- monoclinic MnCoAs4 (P2/m, #10): revPBE magnetization M 0.15 μB per atom
- orthorhombic Co2PtAl (Pmmm, #47): DFT-LDA average DOS within approximately ±0.2 eV of the Fermi level 1.209 states/eV per atom, average Fermi velocity 2.281 10⁵ m/s, spin polarisation in the vicinity of the Fermi level -54.12 %, largest single-site spin moment (m_max) 1.022 μB
- MnF2, sheet: r2SCAN meta-GGA VBM depth below vacuum 6.14 eV
- rhombohedral SnGe3 (R3m, #160): DFT-LDA average DOS within approximately ±0.2 eV of the Fermi level 0.076 states/eV per atom
- monoclinic HfZrO4 (P2_1/m, #11): DFT-LDA effective mass of electrons 1.38 m₀
- 2H-AlN, under 2.5 GPa pressure: DFT (PBE) calculated Eg (direct) 4.289 eV [lab value: AlN (2H, P63mc) at ambient pressure: band gap = 6.2 eV (direct)]
- trigonal Mo3ReS4Se4 (P3m1, #156): r2SCAN+rVV10 average DOS within approximately ±0.4 eV of the Fermi level 0.180 states/eV per atom, spin polarisation in the vicinity of the Fermi level 46.02 %, largest single-site spin moment (m_max) 0.746 μB
- thortveitite-type Zn2P2O7, under 3 GPa pressure: DFT (PBE) mean atomic volume 10.9 Å3/atom [lab value: Zn2P2O7 (C2/c) at ambient pressure: volume = 11.02 Å³/atom (350 K, diffraction)]
- Ag2Se (P21/c): r2SCAN meta-GGA mean atomic volume 21.3 Å3/atom [lab value: Ag2Se (P212121): volume = 19.86 Å³/atom (290 K, diffraction)]
- HgSiNP (P3m1), +1.5% uniaxial strain along [11-20], other dimensions held: rSCAN E_strain 1.850 meV per atom, axial stress under uniaxial loading (tensile positive) 2.305 GPa
- Li10CoSn3O12 (C2): r2SCAN meta-GGA magnetization M 0.12 μB per atom
- wurtzite GaSb (P63mc): MACE-MPA-0 (machine-learned potential) isotropic shear modulus μ (Hill approximation) 26.51 GPa, isotropic Young's modulus in the Voigt–Reuss–Hill (VRH) scheme 67.51 GPa, C11 86.04 GPa, C12 35.66 GPa, C13 24.98 GPa, C33 103.7 GPa [lab value: GaSb (F-43m): shear modulus = 34.2 GPa (isotropic average of measured elastic constants); GaSb (cubic, F-43m): Young's modulus = 76 GPa (298 K)]
- Ti8CN3 (P2/m), +3% uniaxial strain along [010]: r2SCAN meta-GGA a 4.933 Å, unit cell dimension b 3.147 Å, unit-cell edge length c 9.851 Å, ρ 4.745 g cm⁻³, average nearest-neighbor distance 2.069 Å, shortest center-to-vertex distance in the C coordination polyhedron 2.090 Å
- monoclinic RhCuAl2 (P2/m, #10): DFT (PBE) mean atomic volume 14.0 Å3/atom
- NaBiSeTe (R3m): HSE06@PBE calculated Eg (direct) 1.972 eV
- WCrO6, 2D slab: DFT (PBEsol) (remark: doubtful) EA 7.95 eV
- hexagonal In2GaAlO6 (P-6m2, #187), -0.8% [0001] uniaxial strain: DFT (PBE) E_strain 0.510 meV per atom, axial stress under uniaxial loading (tensile positive) -1.594 GPa
- MoReSe4, 2D slab, -1% in-plane biaxial strain: DFT (PBEsol) average DOS within approximately ±0.2 eV of the Fermi level 0.397 states/eV per atom, E_strain 2.355 meV per atom, average in-plane stress σ2D (+ tensile, − compressive) -1.257 N/m
- hexagonal BaAs2 (P6/mmm, #191), fixed BaSi2 cell: PW91 (remark: doubtful) average Fermi velocity 6.217 10⁵ m/s
- rhombohedral MoSeTe (R3m, #160): PET-OMat-S+D3(BJ) (machine-learned potential) bulk elastic modulus 54 GPa
- tetragonal ZnGeSi2N4 (I-4, #82): PET-OMat-S (machine-learned potential) heat of formation -0.48 eV atom⁻¹
- tetragonal SnP: DFT (PBEsol) average DOS within approximately ±0.2 eV of the Fermi level 0.248 states/eV per atom, average Fermi velocity 13.62 10⁵ m/s, isotropic shear modulus μ (Hill approximation) 40.41 GPa, isotropic Young's modulus in the Voigt–Reuss–Hill (VRH) scheme 101.2 GPa, structural energy difference relative to the P-3m1 form -59.39 meV per atom, Poisson's ratio (Hill) 0.253
- InGa3Se4 (P3m1), -1.5% biaxial strain in the (0001) plane: DFT-LDA (remark: without LO-TO splitting) highest-frequency Γ mode without LO–TO splitting 317 1/cm
- TiGeO4 (Pmn21): DFT (PBE) heat of formation -2.33 eV atom⁻¹
- Li7TaO6 (R3): RPBE calculated Eg (direct) 4.640 eV
- α-GaAsO4 (P3_121, #152), (11-20) in-plane biaxial strain of +3%, no out-of-plane cell relaxation: DFT (PBE) (remark: doubtful) harmonic mean of the directional hole effective masses 3.528 m₀
- m-HfO2, (100) in-plane biaxial strain of -1.5%, no out-of-plane cell relaxation: optB86b-vdW effective mass of electrons 1.41 m₀
- orthorhombic HfWO5 (Pmc2_1, #26): r2SCAN meta-GGA (remark: doubtful) effective mass of electrons 1.05 m₀
- ZnCdW2O8 (P2), -1.6% uniaxial strain along [100]: r2SCAN meta-GGA calculated Eg (direct) 3.349 eV
- C (Fd-3m): HSE06 hybrid DFT calculated Eg 5.32 eV [lab value: band gap = 5.5 eV (diamond, 300 K)]
- monoclinic Ge13C3 (Cm, #8): PET-OMat-S (machine-learned potential) bulk elastic modulus 73 GPa
- trigonal Sc2InN3 (P-3m1, #164), +1% [0001] uniaxial strain: r2SCAN meta-GGA effective mass of electrons 0.54 m₀